crystal; space group; case; measured; method; average volume per atom [A^3/atom]
trigonal PbZn5Se3Te3; P3m1; -; -; PBEsol; 27.1
tetragonal Y2Se2Te; I-4m2; at 6 GPa; -; PBEsol; 29.7
tetragonal YSc2AlN4; I-4m2; -0.75% uniaxial strain along [100]; -; SevenNet-0+D3(BJ) (machine-learned potential); 11.5
tetragonal ordered CdSe0.2Te0.8; I-4; +1.5% uniaxial strain along [110]; -; PBEsol; 32.7
cubic Li2MgPb; Fm-3m; -; volume 19.49 Å³/atom (diffraction); MS2; 19.3
trigonal Zn3SSeTe; P3m1; +3% biaxial strain in the (11-20) plane; -; PBE; 25.2
trigonal PbSiCSn; P3m1; -; -; MACE-MPA-0 (machine-learned potential); 21.4
TaNbN2; C2; -1% biaxial strain in the (010) plane; -; PBE; 11.4
rhombohedral Hf2IrAgSn2; R3m; -1.6% uniaxial strain along [1-100]; -; PET-OMat-S+D3(BJ) (machine-learned potential); 21.3
Ti3Mo2Cu5; P3m1; at 10 GPa; -; r2SCAN; 13.3
orthorhombic SnAl2; Immm; -; -; PBE; 20.8
trigonal NbSi3C2Ge2; P3m1; -; -; PET-OMat-S (machine-learned potential); 14.8
CoNi3Ge4; Pm; -; -; PBEsol; 13.0
wurtzite gallium(III) antimonide; -; -; -; PBE; 30.0
monoclinic Cs4PbSnSe6; Cm; +2% biaxial strain in the (001) plane; -; LDA; 38.0
hexagonal ordered Hg0.5Zn0.5Te; P6_3mc; -; -; Stillinger-Weber (force field); 30.9